| crystal | symmetry | system | method | remark | result | experiment |
|---|---|---|---|---|---|---|
| ScBr₃ (scandium bromide) | P6₃/m | - | r2SCAN | doubtful | electron effective mass 1.55 m0 | - |
| NiAuAg4 | P4/mmm | - | SCAN | doubtful: it includes the strain energy of another functional's geometry | formation energy per atom 0.36 eV/atom | - |
| Fe₃Rh₂PdNi₆ | Pmm2 | - | MACE-MPA-0 (machine-learned potential) | without LO-TO splitting | top zone-centre optical mode 249 1/cm | - |
| KBe2F5 | C2 | - | r2SCANh | - | calculated Eg^dir 9.132 eV | - |
| TaPCl | Cm | -1% biaxial strain in the (001) plane | rev-vdW-DF2 | - | N(E) within ~0.2 eV of EF 0.390 states/eV per atom; elastic strain energy 1.822 meV atom⁻¹; half-trace of the in-plane stress tensor (compression negative) -1.326 GPa | - |
| Nb2Co7 | C2/m | - | PBEsol | doubtful | longest Nb bond length in the first coordination shell 3.260 angstrom | - |
| SO2 | Ima2 | - | r2SCAN | - | V/N 22.2 Å³ per atom | SO2 (Aea2): volume 18.45 Å³/atom (143 K, diffraction) |
| Ni2Fe | P2/m | +3.6% shear strain between [010] and [001] | PBEsol | - | net magnetic moment μ 1.28 Bohr magnetons per atom | unstrained Ni2Fe (alloy, Fm-3m): saturation moment per atom 1.444 μB (2 K, SQUID) |
| In₂PAs | P-3m1 | - | HSE06 | - | calculated bandgap 0.00 eV | - |
| WNi₄Al₃ | I4/mmm | - | PBEsol | - | formation energy per atom -0.41 eV/atom | - |
| stannite-type Cu₂HgSiTe₄ | - | at 4 GPa | evGW@r2SCAN | - | calculated Eg^dir 0.774 eV | - |
| TiNi₇ | P-6m2 | - | EAM (force field) | - | c44 48.48 GPa; ν_VRH 0.311; longitudinal wave velocity of the polycrystalline aggregate 5.440 km s⁻¹; vt (polycrystal) 2.849 km s⁻¹; Debye temperature from elastic constants 418.5 K | - |
| InGa₂Se₄ | Pm | on the lattice of InGa2S4 | r2SCAN+D3(BJ) | - | N(E) within ~0.4 eV of EF 0.165 states/eV per atom | - |
| Sb4Se3 | R-3m | +1.5% biaxial strain in the (0001) plane | r2SCAN+D3(BJ) | - | elastic strain energy 3.081 meV atom⁻¹; half-trace of the in-plane stress tensor (compression negative) 1.155 GPa | - |
| C₆H₂B₂Cl₂Te₄ | P-1 | at 2 GPa | rVV10 | - | V/N 18.5 Å³ per atom | - |
| MgGeZn₄O₆ | P3 | on the lattice of MgCdZn4O6 | r2SCAN | doubtful: a control may not isolate what it is meant to, or may not be quite as described | calculated bandgap 1.54 eV | - |
| CsVCl₆ | F-43m | - | MS-B86bl | - | V/N 42.5 Å³ per atom | - |
| LaIrNbO₆ | P-31c | - | MS-B86bl | doubtful: it includes the strain energy of another functional's geometry | formation energy per atom -2.09 eV/atom | - |
| RbTaI₆ | R-3m | - | r2SCAN | doubtful: it relaxed to a cell whose proportions differ from the given one's by over 8% | formation energy per atom -1.01 eV/atom | - |
| TmMn₂Ge₂ | I4/mmm | +3% biaxial strain in the (110) plane, other dimensions held | PBEsol+DMFT | - | maximum long-time d-shell magnetic moment in the paramagnetic phase 2.439 μB; largest instantaneous d-shell magnetic moment 2.931 μB | - |
| Y2GaAlN4 | C2/m | on the lattice of Y2ScAlN4 | r2SCAN | - | ⟨dNN⟩ 2.254 angstrom; average distance from the Ga site to its 6 nearest neighbors 2.254 angstrom | - |
| SiCl₂F₃I | Cmce | - | r2SCAN+D3(BJ) | - | electron effective mass 1.74 m0 | - |
| PbSb2O6-type nickel antimonate | - | at 1.5 GPa | LDA | - | highest spin moment of any atom 1.598 μB | NiSb2O6 (P42/mnm) at ambient pressure: ordered moment 1.6 μB (for Ni, 1.5 K, neutron powder diffraction) |
| CrAu₄ | I4/m | spins 120° spiral | HSE06 | - | N(E) within ~0.4 eV of EF 0.271 states/eV per atom; highest spin moment of any atom 3.907 μB; E − E(FM start) -41.35 meV per Cr atom | CrAu4 (Au4X structure, I4/m): ordered moment 3.2 μB (for Cr, literature magnetic measurement) |